Calculated properties

GFN1-xTB (tight binding) predicts that Sn3Ge7 (R3m) has a lowest optical phonon at the zone centre (negative if imaginary) of 16.97 cm⁻¹.
HSE06 hybrid DFT predicts that orthorhombic GeNO2Sc (#74) has a calculated band gap of 2.51 eV.
HSE06+D3 gives tetragonal H4KNS4W (#82) a calculated band gap of 2.91 eV.
HSEsol gives rhombohedral CuMg4Rh3 (#166) a volume of 14.4 Å³ per atom.
r2SCAN+D3(BJ)-ATM+SOC predicts that monoclinic Mo2TaW (#12) has a density of states within about 0.2 eV of the Fermi level of 0.379 states/eV per atom and a mean Fermi velocity of 7.596 10⁵ m/s.
r2SCAN meta-GGA predicts that rhombohedral ordered K0.8Li0.2I (#166) has a lowest optical phonon at the zone centre (negative if imaginary) of -58.23 cm⁻¹, a mean electronic relative permittivity of 2.887, a long-wavelength refractive index (mean over directions) of 1.699 and a birefringence (extraordinary less ordinary index) of -0.002.
r2SCAN-L gives monoclinic AgSi (#11) (at the lattice parameters of MgSi) a density of states within about 0.2 eV of the Fermi level of 0.208 states/eV per atom and a mean Fermi velocity of 8.982 10⁵ m/s.
r2SCAN meta-GGA predicts that trigonal CsIO6Ti (#149) (-1% (0001) biaxial strain) has a lattice constant a of 5.133 Å, a lattice constant c of 6.819 Å, a density of 4.307 g/cm³, a mean distance to the nearest neighbour of 2.023 Å, a shortest distance from Ti to its first shell of neighbours of 1.964 Å and a longest distance from Ti to its first shell of neighbours of 1.964 Å.
LAK predicts that rhombohedral AlNaS2 (#160) has a calculated band gap of 3.26 eV.
DFT (PBEsol) predicts that rhombohedral As2CdHf (#166) (remark: without LO-TO splitting) has a highest zone-center phonon frequency of 189 cm⁻¹.
Experimentally, MoO4Sr (I41/a) has a density of 4.662 g/cm³ (298 K). DFT (PBEsol) predicts that orthorhombic MoO4Sr (#63) has a lattice constant a of 7.599 Å, a lattice constant b of 6.736 Å, a lattice constant c of 7.645 Å, a density of 4.202 g/cm³ and a mean distance to the nearest neighbour of 1.888 Å.
SevenNet-0 (machine-learned potential) predicts that orthorhombic Al3Au2HfIrTi2 (#38) (remark: without LO-TO splitting) has a highest zone-center phonon frequency of 337 cm⁻¹.
HISS predicts that Hf2GaC (R-3m) (-1.5% uniaxial strain along [11-20]) has a volume of 16.0 Å³ per atom.
When unstrained InTe (Fm-3m) is measured, the volume is 29.22 Å³/atom (diffraction). r2SCAN+D3(BJ) predicts that rhombohedral InTe (#160) (-3% (0001) biaxial strain) has a volume of 34.6 Å³ per atom.
DFT (PBEsol) predicts that LaSbO3 (R3m) has a static dielectric constant of 9.3.
PBE0 predicts that cubic F6MnZr (-0.5% (001) biaxial strain) has a largest spin moment on one atom of 4.473 μB, an energy relative to the unstrained cell of 0.520 meV/atom and a mean in-plane stress, positive in tension of -0.959 GPa.